First-principles data

CoSb2O6 (P42/mnm) by BLYP => local spin moment on Co 2.50 μB; vs lab value: ordered moment = 3.3 μB (for Co, give or take 0.2, extrapolated to 0 K, by neutron diffraction)